DFT results

HfSSe [P3m1], -1.5% uniaxial strain along [1-100] by HSE06@PBE => computed electronic band gap 1.15 eV
cobalt palladium silicide CoPd2Si6 [P-3m1, trigonal] by PBEsol => near-Fermi-level density of states (DOS, window half-width ≈ 0.2 eV) 0.195 states/eV per atom
aluminum gallium phosphide AlGaP2 [P3m1, trigonal] by PBEsol => density ρ 3.245 g cm⁻³, average nearest-neighbor distance ⟨d_NN⟩ 2.360 Å, lattice parameter a 3.848 Å, lattice parameter c 6.333 Å, avg. NN distance at the Al site (4 neighbors) 2.363 Å
tungsten titanium molybdenum silicide W3Ti4MoSi8 [Pm, monoclinic] by LAK => near-Fermi-level density of states (DOS, window half-width ≈ 0.4 eV) 0.564 states/eV per atom
zirconium(III) nitride [P6_3/mmc, hexagonal] by PET-OMat-S (machine-learned potential) => mean atomic volume 12.1 Å^3/atom; vs lab value: ZrN (Fm-3m): volume = 11.99 Å³/atom (diffraction)
Hf2CN [P4/mmm, tetragonal] by PET-OMat-S (machine-learned potential) => bulk modulus K 248 GPa
gallium aluminum nitride GaAlN2 [P3m1, trigonal], 50% unlike-species pairs, P3m1 ordering by r2SCAN+D3(BJ) (remark: doubtful: it includes the strain energy of another functional's geometry) => energy relative to the P3m1 ordering with 17% unlike pairs 1.414 meV atom⁻¹
K2Ag2SeTe [P4mm, tetragonal], +2.4% [001] uniaxial strain by r2SCAN => E(ε) − E(0) 1.160 meV atom⁻¹, tension-positive uniaxial stress 0.679 GPa
tetragonal perovskite barium metatitanate by CHGNet 0.3.0 (machine-learned potential) => mean atomic volume 13.5 Å^3/atom; vs lab value: volume = 12.81 Å³/atom (298 K, diffraction)
LaZrNO2 [Pmma, orthorhombic] by TPSS => computed electronic band gap 1.38 eV; vs lab value: LaZrNO2 (Pnma): band gap = 2.8 eV
CoNiGeSi [Pmc2_1, orthorhombic], -2% [001] uniaxial strain by PBEsol => near-Fermi-level density of states (DOS, window half-width ≈ 0.2 eV) 0.333 states/eV per atom, E(ε) − E(0) 1.621 meV atom⁻¹, tension-positive uniaxial stress -1.887 GPa
TlMnPO4 [P21/c] by PBE+U => computed gap between occupied and unoccupied bands at the sampled k-points (may overestimate the band gap, reported as 0 below 0.1 eV) 3.19 eV
indium scandium manganese oxide InScMn2O6 [P-3m1, trigonal], -3.6% (0001) biaxial strain by PBEsol => mean atomic volume 10.8 Å^3/atom
Mg3Zn3TeS2Se3 [P31m, trigonal] by HSE06@PBE => computed electronic band gap 2.55 eV
hafnium molybdenum nitride HfMoN2 [P-3m1, trigonal] by PBE => density ρ 11.39 g cm⁻³, average nearest-neighbor distance ⟨d_NN⟩ 2.229 Å, lattice parameter a 2.962 Å, lattice parameter c 5.805 Å, avg. NN distance at the Hf site (6 neighbors) 2.271 Å
gallium monoarsenide [P6_3/mmc, hexagonal] by PBEsol => E_form -0.03 eV per atom; vs lab value: GaAs (F-43m): formation enthalpy = -71 kJ/mol (298 K)
barium manganese technetium oxide Ba2MnTcO6 [I4/mmm, tetragonal] by PBE+U => magnetization M 0.00 Bohr magnetons per atom
barium hafnium hydride BaHfH6 [C2/m, monoclinic] by RPBE => mean atomic volume 10.3 Å^3/atom
strontium cobalt oxide Sr2Co2O5 [P4/mmm, tetragonal] by PBE => lattice parameter a 5.527 Å, lattice parameter c 3.682 Å, density ρ 5.509 g cm⁻³, average nearest-neighbor distance ⟨d_NN⟩ 2.021 Å
TiSi3O8 [P3m1] by PBEsol => density ρ 1.924 g cm⁻³, average nearest-neighbor distance ⟨d_NN⟩ 1.628 Å, lattice parameter a 5.377 Å, lattice parameter c 8.968 Å, avg. NN distance at the Ti site (4 neighbors) 1.778 Å
InGaCl2Br2 [C2/m], +1% biaxial strain in the (100) plane by LDA => computed minimum direct band gap 1.792 eV
calcium lead hafnium oxide CaPbHf2O6 [P4/mmm, tetragonal] by SevenNet-0 (machine-learned potential) => E_form -2.94 eV per atom
aluminum gallium oxide AlGaO3 [R32, rhombohedral] by PBEsol (remark: doubtful) => hole effective mass (harmonic mean over directions) 1.481 m₀
Ge2Si [C2/m, monoclinic], +0.5% (001) biaxial strain by SCAN => mean atomic volume 22.0 Å^3/atom